cubic InBi intermetallic in F-43m, cubic; r2SCAN; electronic density of states near the Fermi level (within about 0.4 eV): 0.091 states/eV per atom; maximum zone-centre vibrational frequency of the computational cell: 144.1 cm-1
Ba2InO3Cl in P4/nmm; vdW-DF-C09; V/N: 19.1 A^3/atom
cubic V<sub>3</sub>Fe intermetallic in Pm-3n, cubic, biaxially strained by -0.75% in the (001) plane; r2SCAN (remark: without LO-TO splitting); top zone-centre optical mode: 374 cm-1
WMo2 in Fmmm; PET-OMat-S (machine-learned potential); V/N: 15.9 A^3/atom
tetragonal Hf<sub>4</sub>CoAg intermetallic in P4/mmm, tetragonal; r2SCAN; D<sub>calc</sub>: 12.74 g/cm3; mean distance to the closest neighbouring atom: 2.886 angstrom; a-axis length: 3.178 angstrom; cell length c: 11.37 angstrom; average first-shell bond length around the Hf site: 3.048 angstrom
hexagonal Li<sub>6</sub>InSn intermetallic in P-6m2, hexagonal; r2SCAN; basal-plane resistivity due to electron-phonon scattering at 300 K: 41.12 uOhm cm; phonon-limited electrical resistivity ρ<sub>c</sub> at 300 K: 29.81 uOhm cm; λ<sub>ep</sub>: 0.834; electron mean free path (EMFP) at 300 K: 4.589 nm
tetragonal Cu<sub>2</sub>TlGaS<sub>4</sub> (copper thallium gallium sulfide) in I-4, tetragonal; SCAN (remark: doubtful: it includes the strain energy of another functional's geometry); E<sub>form</sub>: -0.50 eV atom⁻¹
Au4InSn3 in Pmm2, on the lattice of Au4AgSn3; HSE06; calculated bandgap: 0.00 eV
rhombohedral Zr<sub>2</sub>VFe<sub>3</sub> intermetallic in R-3m, rhombohedral, at 4 GPa; PBEsol (remark: without LO-TO splitting); top zone-centre optical mode: 342 cm-1
rhombohedral Mg<sub>2</sub>Pb<sub>2</sub>SnS<sub>5</sub> (magnesium lead tin sulfide) in R3m, rhombohedral, at 4 GPa; PBEsol (remark: without LO-TO splitting); top zone-centre optical mode: 332 cm-1
orthorhombic CaCO<sub>3</sub> in Imm2, orthorhombic; vdW-DF-C09; V/N: 11.6 A^3/atom [lab value: CaCO3 (R-3c): volume 12.25 Å³/atom (295 K, diffraction)]
orthorhombic TaNb<sub>3</sub>Ni<sub>2</sub> intermetallic in Amm2, orthorhombic, biaxially strained by -0.8% in the (100) plane; BEEF-vdW; V/N: 15.7 A^3/atom